| Crystal | Space group | Case | measured | Method | Remark | Result |
|---|---|---|---|---|---|---|
| NaLiS2 | C2/m | (010) surface, 11.4 Å film | - | HSE06@PBE | - | calculated Eg 2.21 eV |
| NbYO4(001) surface | #13 | 10.5 Å slab | bulk NbYO4 (monoclinic fergusonite, C2/c): band gap 4.56 eV (powder, 300 K, diffuse reflectance) | PBE0@PBE | - | calculated Eg (direct) 6.340 eV |
| Mg3Si2GeP6 | #157 | - | - | r²SCAN | - | cell length a 6.736 angstrom; lattice parameter c 6.611 angstrom; volumetric mass density 2.477 g/cm3; mean nearest-neighbour (NN) spacing 2.283 angstrom; average distance d_avg from Mg to the 4 nearest atoms 2.465 angstrom |
| FePtNi6 | P4/mmm | - | - | GGA-PBEsol | - | cell length a 3.549 angstrom; lattice parameter c 7.076 angstrom |
| Nb2AsP(010) surface | #44 | 6.8 Å slab | - | GGA-PBEsol | - | calculated Eg 0.00 eV |
| BAl3Sb2As2 | Amm2 | - | - | GGA-PBE | doubtful: it includes the strain energy of another functional's geometry | enthalpy of formation -0.03 eV atom⁻¹ |
| Ti4HfSe10 | #164 | Ta_{Ti} (site 2 of 2), 1/12 substitution | - | GGA-PBE | - | DOS near EF (about ±0.4 eV) 0.318 states/eV per atom |
| Cr4O4Br3Cl | - | nanosheet | - | GGA-PBEsol | doubtful | E_vac − E_VBM 5.13 eV |
| GeSi2N4 | #6 | V_{N}^0 (site 2 of 8), 28-atom supercell | - | GGA-PBEsol | doubtful: the moment doesn't fit the electron count, so bands are partly filled on this k-mesh | total spin moment ms of the cell 0.874 Bohr magnetons; maximum local spin moment 0.155 Bohr magnetons |
| SnSeS | - | nanosheet | - | WC | doubtful: it includes the strain energy of another functional's geometry | alloy formation energy referenced to the corresponding SnS2 and SnSe2 sheets 5.935 meV atom⁻¹ |
| 3R-MoS2 | - | - | MoS2 (2H, P63/mmc): hole mass 0.8 m_e (in the basal plane, 20 K, ARPES) | LDA | - | harmonic mean of the directional hole effective masses 0.660 m_0 |
| ZrHfN2(11-20) surface | #187 | 6.2 Å slab | - | GGA-PBE | - | DOS near EF (about ±0.2 eV) 0.574 states/eV per atom |
| Ga2In2Al4Te3Se5 | #6 | - | - | LDA | - | calculated Eg 0.72 eV |
| KCl | #221 | Ba_{K}, 1/16 substitution | - | LDA | doubtful: the moment doesn't fit the electron count, so bands are partly filled on this k-mesh | total spin moment ms of the cell 0.778 Bohr magnetons; maximum local spin moment 0.169 Bohr magnetons |
| Mo | - | (111) surface slab, about 13 Å thick, with gold in place of the outermost molybdenum | - | WC | - | DOS near EF (about ±0.2 eV) 0.708 states/eV per atom |
| GaAl4As5 | Imm2 | - | - | PET-OMat-S (machine-learned potential) | - | bulk modulus B0 65 GPa |
| NbW3 | P4/mmm | neutral W vacancy (next to 8 W), 32-atom cell, Nb-rich | - | r²SCAN | - | formation energy E_f 5.01 eV |
| Cu | Fm-3m | Ag substituting for Cu, 1 in 27 | - | GGA-PBE | - | substitution energy 0.45 eV |
| Cs3P2BrCl8 | #12 | - | - | rSCAN | doubtful: it includes the strain energy of another functional's geometry | ΔH_mix relative to Cs3P2Cl9 (P-3m1) and Cs3P2Br9 (P-3m1) 2.221 meV atom⁻¹ |
| trigonal BaSi2 | - | - | - | PBE+D3(BJ) | - | DOS near EF (about ±0.4 eV) 0.265 states/eV per atom |
| antiperovskite InY3C | - | Y_{In}^0, 35-atom supercell, referenced to the pure elements | - | LDA | doubtful: it includes the strain energy of another functional's geometry | formation energy E_f 3.57 eV |
| PtS2 | P-3m1 | sheet, 2 layers | - | LDA+SOC | - | E_vac − E_VBM 5.70 eV |
| HfTiO4 | P2/c | - | HfTiO4 (orthorhombic alpha-PbO2 type, disordered, Pbcn): formation enthalpy -2034 kJ/mol, or -3.513 eV/atom (powder, 298 K, oxide-melt solution calorimetry with tabulated oxide enthalpies) | GGA-PBEsol | - | enthalpy of formation -3.31 eV atom⁻¹ |
| AlZr | P-6m2 | (11-20) surface, 6.1 Å film | - | vdW-DF | doubtful: it includes the strain energy of another functional's geometry | surface energy γ 1.25 J m⁻² |